Calculated properties

ordered HgS$_{0.5}$Se$_{0.5}$ (R3m, No. 160); PET-OMAD-S (machine-learned potential); arithmetic mean of the Voigt and Reuss shear moduli 13.99 GPa; isotropic Young's modulus in the Voigt–Reuss–Hill (VRH) scheme 38.58 GPa; C$_{11}$ 77.60 GPa; C$_{12}$ 42.80 GPa; C$_{13}$ 38.29 GPa; C$_{33}$ 85.40 GPa
ordered Mg$_{0.6}$Zn$_{0.4}$O (C2/m, No. 12), biaxially strained by +1.6% in the (001) plane; HSE06@PBE; calculated E$_{gap}$ 4.1 eV
fcc Pm; DFT-LDA; DOS near E$_F$ (about ±0.2 eV) 1.392 states/eV per atom; mean magnitude of the group velocity on the Fermi surface 4.589 10⁵ m/s; arithmetic mean of the Voigt and Reuss shear moduli 19.62 GPa; isotropic Young's modulus in the Voigt–Reuss–Hill (VRH) scheme 50.65 GPa; C$_{11}$ 56.41 GPa; C$_{12}$ 32.28 GPa
Sr$_3$HfTi$_2$O$_9$ (P4/mmm, No. 123), biaxially strained by +0.5% in the (100) plane; DFT (r2SCAN); m$_e$* 0.68 m_0
CsCl-type MgLa; DFT (PBE); cell volume per atom 31 Å^3/atom; vs observed: volume = 31.17 Å³/atom (diffraction)
Ga$_5$AlAs$_6$ (C222, No. 21), biaxially strained by +1% in the (001) plane; HSE06@PBE; calculated minimum direct energy gap 0.873 eV
NbWS$_3$Te (P3m1, No. 156), biaxially strained by +1.6% in the (0001) plane; PBE+D3(BJ); lattice constant a 3.365 Å; unit cell dimension c 12.20 Å; mass per unit volume 6.947 g/cm3; average nearest-neighbor distance 2.501 Å; minimum distance from Te to its nearest neighbors 2.729 Å; distance from tellurium to the furthest atom in its first coordination sphere 2.729 Å
Sr$_3$MgO$_4$ (P4/mmm, No. 123), cell parameters taken from Ca$_3$MgO$_4$; DFT (r2SCAN); B$_0$ 215 GPa